Simulation summary

HSE06 run on monoclinic Cs2TaBr2I4 (C2/m, no. 12), (110) facet, 12.9 Å thin film finished: computed bandgap = 0.00 eV
optB88-vdW run on orthorhombic Y2Pt3ZnGa4 (C222, no. 21), Ni replacing Pt (4-fold site), substitution level 1/9 finished: electronic density of states near the Fermi level (within about 0.4 eV) = 0.506 states/eV per atom
optPBE-vdW run on Mn2Ga2Sn (P-3m1), (0001) surface, 9.9 Å film (remark: doubtful) finished: γ_surf = 1.38 J/m2
LDA run on trigonal W2AlInO8 (P-3m1, no. 164) (remark: doubtful: it includes the strain energy of another functional's geometry) finished: formation energy from the elements = -2.01 eV per atom
r2SCAN run on orthorhombic LaSO (Cmce, no. 64), (110) facet, 8.0 Å thin film finished: γ_surf = 0.98 J/m2
v2-sregTM run on tetragonal Sc2RhPd (P4/mmm, no. 123) finished: electronic density of states near the Fermi level (within about 0.2 eV) = 0.545 states/eV per atom, average Fermi velocity = 5.343 10⁵ m/s
PBEsol run on tetragonal YCu6Ge2 (P4/mmm, no. 123), Ga replacing Ge, substitution level 1/8 finished: electronic density of states near the Fermi level (within about 0.4 eV) = 0.325 states/eV per atom
r2SCAN run on cubic Ta3Pd (Pm-3n, no. 223), Au replacing Pd, substitution level 1/8 finished: energy of substitution = 0.44 eV
HSEsol run on orthorhombic Fr5Br4I (Immm, no. 71), (100) facet, 5.2 Å thin film finished: electron affinity χ = 1.45 eV
PBEsol run on trigonal TiNbCAs (P-3m1, no. 164), (11-20) facet, 6.5 Å thin film finished: electronic density of states near the Fermi level (within about 0.2 eV) = 0.467 states/eV per atom
PET-OMat-S (machine-learned potential) run on Sb4Te3 (R-3m) finished: V/N = 33.6 Å^3/atom
r2SCAN run on Li2Hf3ZrN6 (Cm) finished: mixing energy relative to LiHf2N3 and LiZr2N3 in the P-3m1 structure = 1.155 meV per atom
r2SCAN+SOC run on In5Al (Cmmm), (100) surface, 10.1 Å film finished: computed bandgap = 0.00 eV
r2SCAN run on tetragonal SrPdSn3 (I4mm, no. 107) finished: lattice constant a = 4.820 Å, cell parameter along the c axis = 11.34 Å [experimental value: a = 4.793 Å (X-ray powder diffraction)]
PBEsol run on trigonal Cs2NaMnH6 (P-3m1, no. 164) finished: magnetic moment per atom = 0.20 Bohr magnetons per atom
r2SCAN run on Ga2Al3AsSb4 (P1), Pb substituting for Al (site 2 of 3), 1 in 12 finished: lattice constant a = 4.321 Å, b lattice parameter = 6.092 Å, cell parameter along the c axis = 11.43 Å, average distance from the dopant site to its 4 nearest neighbors = 2.886 Å, change in cell volume per atom = 2.074 %